Calculated properties

At the GW (G₀W₀@LDA) level, rhombohedral GeS (No. 160) shows a calculated minimum vertical band gap of 0.468 eV. In the lab, GeS (Pnma) shows a smallest direct gap of 1.6 eV (single crystal, room-temperature absorption).

At the DFT-PBEsol level, an atomically thin sheet of MoSSe (under an in-plane biaxial strain of -1.5%) shows a calculated band-gap energy of 1.63 eV.

At the PBE+D3 level, orthorhombic SnSiO4 (No. 65) (+0.8% uniaxial deformation along [100]) shows an atomic volume of 10.3 A^3/atom.

At the PET-MAD-S 1.6 (machine-learned potential) level, monoclinic Si8CGe7 (No. 5) (+0.75% equibiaxial strain in (001)) shows an atomic volume of 19.7 A^3/atom.

According to GFN1-xTB (tight binding), fluorite-type CoSi2 (Fm-3m) (+1% biaxial strain in the (001) plane) has a strain energy of 1.207 meV per atom and an average of the two in-plane principal stresses (tension taken as positive) of 1.500 GPa.

At the DFT-PBEsol level, tetragonal SnCoPF (No. 123) shows a bulk modulus K of 80 GPa.

According to PBE+D3(BJ), trigonal Sn4GeS5Se5 (No. 156) has an a of 3.710 Å, a c of 29.33 Å, a volumetric mass density of 5.237 g/cm3, an average nearest-neighbor distance of 2.619 Å, a min. Ge–1NN distance of 2.510 Å and a longest center-to-vertex distance in the Ge coordination polyhedron of 2.514 Å.

According to DFT-PBEsol, trigonal GaAlN2 (No. 156) (-0.5% uniaxial deformation along [1-100]) has a lowest optical phonon frequency at Γ (imaginary shown as negative) of 180.0 cm⁻¹.

According to revPBE+D3(BJ), triclinic TeSe5 (No. 1) (-2% uniaxial deformation along [001]) has a calculated minimum vertical band gap of 0.414 eV.

According to SevenNet-0 (machine-learned potential), tetragonal Sc3InGaN5 (No. 107) (+0.5% uniaxial deformation along [001]) has a strain energy of 0.233 meV per atom and a uniaxial stress (+ tensile, − compressive) of 1.313 GPa.

At the GW (G₀W₀@LDA) level, orthorhombic TiSiO4 (No. 65) (same cell size and shape as SiGeO4) shows a calculated minimum vertical band gap of 2.985 eV.

According to GW (G₀W₀@PBE), InAl3N4 (Pm) (+4.5% biaxial strain in the (001) plane) has a calculated minimum vertical band gap of 2.862 eV.

At the DFT-HSE06 level, tetragonal BaPbSn2O6 (No. 107) (same cell size and shape as BaPbTi2O6) shows a calculated minimum vertical band gap of 4.283 eV.

According to HSE06@PBE, monoclinic Pb2GeSiO8 (No. 12) (remark: doubtful: the step to a band edge, which was taken from another method's bands, may not hold here) has a calculated band-gap energy of 0.16 eV.

According to DFT-PBEsol, NaCl-type GaN has a bulk modulus K of 226 GPa. When GaN (Fm-3m) is measured, the bulk modulus is 208 GPa (rock salt, high-pressure phase, bulk sample, high-pressure X-ray diffraction).

At the DFT-PBE level, an atomically thin sheet of W2MoS6 (under an in-plane biaxial strain of +0.5%) shows an IP of 5.77 eV.

According to DFT-r2SCAN, CuSe (P42/mmc) has a mean density of states in a window of roughly ±0.2 eV centred on EF of 0.361 states/eV per atom and an average Fermi velocity of 7.198 10⁵ m/s.

According to DFT-PBEsol, double perovskite Ba2LiOsO6 (+1.5% equibiaxial strain in (111)) (remark: doubtful: the smearing may have much effect on the result) has a net spin moment of 0.00 Bohr magnetons per atom.

According to revPBE, hexagonal Co2Pt2SiGe (No. 187) (under an applied pressure of 4 GPa) has a mean density of states in a window of roughly ±0.2 eV centred on EF of 0.592 states/eV per atom.

At the DFT-PBEsol level, orthorhombic Zr2TiVSi4 (No. 25) shows a formation enthalpy of -0.58 eV/atom.

At the DFT-PBEsol level, MgZnHf2O6 (R3) shows a volumetric mass density of 7.876 g/cm3, an average nearest-neighbor distance of 2.031 Å, an a of 5.311 Å and an average of the 6 shortest interatomic distances from the Hf site of 2.092 Å.

According to DFT-PBEsol, orthorhombic ReMn5Pt2 (No. 38) (remark: doubtful) has a mean density of states in a window of roughly ±0.2 eV centred on EF of 0.543 states/eV per atom.

At the CHGNet 0.3.0 (machine-learned potential) level, trigonal Zr3TaAl2C2 (No. 156) (-0.75% uniaxial deformation along [0001]) shows an atomic volume of 16.5 A^3/atom.

At the DFT-PBE level, rhombohedral Zn3InGaO6 (No. 160) shows an a of 3.339 Å, a c of 42.05 Å, a volumetric mass density of 5.849 g/cm3 and an average nearest-neighbor distance of 2.003 Å.